When orthorhombic GaO [No. 44] (ε_[010] = +1%, uniaxial) is calculated with DFT (r2SCAN) (remark: without LO-TO splitting), the highest zone-center phonon is 646 cm⁻¹. When K2TeS3 [Cc] is calculated with HISS, the calculated band gap is 3.52 eV. We ran SOGGA on tetragonal W₂RuPt [No. 123] and found that its formation energy is -0.18 eV per atom. When zinc-blende GaAs [F-43m] is calculated with DFT (LDA), the calculated smallest direct gap is 0.249 eV. When it is measured, the band gap is 1.43 eV (bulk). We ran r2SCAN+D3(BJ) on monoclinic MgCdTe₂ [No. 6] and found that its formation energy is -0.71 eV per atom. We ran HSEsol on AgAuIn2 [Amm2] and found that its calculated band gap is 0.00 eV. When orthorhombic LiCN [No. 62] is calculated with hybrid DFT (HSE06), the calculated band gap is 7.47 eV. We ran r2SCAN+SOC on monoclinic Ba₂Y₂Ag₂SeS₅ [No. 8] and found that its electron effective mass is 0.46 electron masses. When trigonal In₂NP [No. 156] (ε_biax = +0.75% in the (0001) plane) is calculated with HSEsol, the calculated band gap is 0.00 eV. We ran DFT (LDA) on rhombohedral GeAs₂Te₄ [No. 166] (ε_[1-100] = -2.4%, uniaxial) and found that its energy relative to the unstrained cell is 3.865 meV/atom and its uniaxial stress, positive in tension is -1.929 GPa. We ran DFT (PBEsol) on trigonal CsLiSnF₆ [No. 149] and found that its elastic constant C33 is 39.20 GPa, its elastic constant C44 is 11.21 GPa, its Poisson's ratio (Hill average) is 0.309, its longitudinal speed of sound in a polycrystal is 3.186 km/s, its transverse speed of sound in a polycrystal is 1.675 km/s and its elastic Debye temperature is 211.6 K. We ran MACE-MPA-0 (machine-learned potential) on tetragonal Au₃AgZn₂ [No. 123] (at the lattice parameters of Au₃AgCu₂) and found that its lowest optical phonon at the zone centre (negative if imaginary) is 46.75 cm⁻¹. We ran HISS on chalcopyrite CuBS₂ (ε_biax = +1.5% in the (100) plane) and found that its calculated band gap is 3.35 eV. In experiments on unstrained CuBS2 (I-42d), the band gap is 3.61 eV (powder, UV-Vis diffuse reflectance). When Sn3Ge2C [I-4m2] (+2% uniaxial strain along [001]) is calculated with DFT (LDA), the volume is 23.7 Å³ per atom. We ran PET-OMAD-S (machine-learned potential) on PbSi3C3Sn [Pm] (remark: doubtful: it relaxed to a cell whose proportions differ from the given one's by over 8%; without LO-TO splitting) and found that its highest zone-center phonon is 793 cm⁻¹. We ran hybrid DFT (HSE06) on rhombohedral Sr₂PtNi₃ [No. 166] (at the lattice parameters of Sr₂PtPd₃) and found that its calculated band gap is 0.00 eV. When rhombohedral KHSe [No. 160] is calculated with optPBE-vdW, the lowest optical phonon at the zone centre (negative if imaginary) is 88.45 cm⁻¹. We ran CHGNet 0.3.0 (machine-learned potential) on cubic VFe₃ [No. 221] (ε_[111] = -0.5%, uniaxial) and found that its energy relative to the unstrained cell is 0.185 meV/atom and its uniaxial stress, positive in tension is -1.028 GPa. We ran HISS on monoclinic Al₄N₃P [No. 6] (ε_biax = +1.5% in the (001) plane) and found that its calculated band gap is 2.14 eV. We ran vdW-DF2 on 1T-NbTe₂ [No. 164] and found that its lowest optical phonon at the zone centre (negative if imaginary) is 95.69 cm⁻¹. When monoclinic K₂MgGeSe₃S [No. 8] is calculated with DFT (PBEsol), the mean electronic relative permittivity is 5.218 and the long-wavelength refractive index (mean over directions) is 2.284. When hexagonal ZnTe [No. 186] ((11-20) in-plane biaxial strain of +3%, no out-of-plane cell relaxation) is calculated with DFT (r2SCAN), the lowest optical phonon at the zone centre (negative if imaginary) is 45.81 cm⁻¹. When monoclinic Zr₃Pt₆Fe₂Co [No. 12] is calculated with PET-OMat-S (machine-learned potential), the bulk modulus is 174 GPa. We ran PBEsol+SOC on cubic PtCu₃ [No. 221] (ε_biax = +2.4% in the (001) plane) (remark: without LO-TO splitting) and found that its highest zone-center phonon is 240 cm⁻¹.